| Compound | Space group | System | Functional | Remark | Result | measured |
|---|---|---|---|---|---|---|
| MoV2Se2Te4 | P3m1 | - | PBEsol+SOC | - | calculated bandgap 0.00 eV | - |
| Ni5CoTe8 | F-43m | - | DFT (PBEsol) | - | formation enthalpy -0.22 eV atom⁻¹ | - |
| ordered Ba0.5Ca1.5Rh3Cu | R3m | - | HSE06 hybrid DFT | - | DOS within ~0.4 eV of EF 0.616 states/eV per atom | - |
| aluminium monoxide | Imm2 | biaxially strained by -3% in the (010) plane | vdW-DF2 | - | hole effective mass (harmonic mean over directions) 1.610 m_e; strain energy 19.20 meV/atom; mean in-plane stress (negative in compression) -6.668 GPa | - |
| CuAg6 | C2/m | shear strain of +5.4% between the [100] and [010] directions | PET-MAD-S 1.6 (machine-learned potential) | - | strain energy 7.072 meV/atom; shear stress component 2.545 GPa | - |
| CaGeSe2 | Fd-3m | - | DFT (PBEsol) | - | CBM effective mass 0.26 m_e | - |
| ordered CaNiSi0.75Ge0.25 | R3 | - | DFT-LDA | - | DOS within ~0.4 eV of EF 0.375 states/eV per atom | - |
| C3H3ClN2O3 | P21/m | - | r2SCAN+D3(BJ) | - | density ρ 1.855 g cm⁻³; average nearest-neighbor distance 1.257 Å; length of lattice vector a 6.680 Å; unit-cell edge length b 6.083 Å; c 6.904 Å; β angle of the conventional unit cell 106.1 degrees | - |
| AuPtAs2 | P-3m1 | - | r2SCAN meta-GGA | - | DOS within ~0.2 eV of EF 0.428 states/eV per atom; average electron speed at the Fermi level 6.166 10⁵ m/s | - |
| Co2NiSn | P4/mmm | on the lattice of Pd2NiSn | DFT-LDA | without LO-TO splitting | ω_max(Γ) 184 1/cm | - |
| K2HgSiTe4 | P42/mcm | P-42m order with 0% unlike pairs | SevenNet-0 (machine-learned potential) | - | mean atomic volume 33.7 Å³/atom | - |
| Co8Ru4W2AlNb | I4mm | - | r2SCAN meta-GGA | - | DOS within ~0.4 eV of EF 0.981 states/eV per atom | - |
| Ru8Zr | I4/mmm | - | r2SCAN meta-GGA | - | DOS within ~0.2 eV of EF 1.082 states/eV per atom | - |
| GaHfMg2 | P4/mmm | - | HSE06 hybrid DFT | - | DOS within ~0.2 eV of EF 0.317 states/eV per atom; average electron speed at the Fermi level 6.743 10⁵ m/s; G_VRH 52.21 GPa; Young's modulus (Voigt–Reuss–Hill average) 127.8 GPa; elastic stiffness c11 123.5 GPa; elastic stiffness c12 75.24 GPa | - |
| ScIrFeB2 | I-4m2 | - | DFT (PBEsol) | - | polycrystalline shear wave velocity 3.260 km s⁻¹; Debye characteristic temperature from elastic data 485.6 K | - |
| PdMn | P4/mmm | biaxially strained by +1% in the (001) plane | r2SCAN meta-GGA | not the ground state | calculated bandgap 0.00 eV | - |
| Zr4N2O5 | I4cm | biaxially strained by -2% in the (110) plane | DFT (PBEsol) | - | lowest optical-branch frequency at the BZ center (negative for an imaginary mode) 134.4 1/cm; ε∞ (isotropic average) 6.589; direction-averaged n(0) 2.567 | - |
| Mn2MoS2Se4 | P3m1 | - | r2SCAN+rVV10 | - | mean atomic volume 20.4 Å³/atom | - |
| Ga5FeLu | P4/mmm | - | r2SCAN meta-GGA | doubtful: it includes the strain energy of another functional's geometry | formation enthalpy -0.33 eV atom⁻¹ | - |
| Ta2SnS2Se4 | P3m1 | - | r2SCAN+D3(BJ) | - | calculated bandgap 0.00 eV | - |
| wolframite-type magnesium tungsten oxide | - | - | HSE06 hybrid DFT | - | length of lattice vector a 4.690 Å; unit-cell edge length b 5.684 Å; c 4.928 Å; density ρ 6.882 g cm⁻³; average nearest-neighbor distance 1.872 Å; β angle of the conventional unit cell 90.69 degrees | a = 4.689, b = 5.675, c = 4.928 Å (wolframite, powder x-ray diffraction, on the paper's own axes), density = 6.89 g/cm³ |
| Fe4CoGe2 | R-3m | - | DFT (PBEsol) | - | DOS within ~0.2 eV of EF 0.524 states/eV per atom; near-EF spin polarization 19.85 %; maximum local spin moment 2.291 Bohr magnetons | - |
| Co3Fe2Pt | P3m1 | - | DFT (PBEsol) | - | lowest optical-branch frequency at the BZ center (negative for an imaginary mode) 47.57 1/cm | - |
| Pt4Ba2GeSb3 | P-4m2 | +2.4% equibiaxial strain in (110), other strain components zero | r2SCAN meta-GGA | - | average nearest-neighbor distance 2.881 Å; distance from platinum to the closest atom in its first coordination shell 2.673 Å; d_max from Pt to its first coordination shell 2.866 Å | - |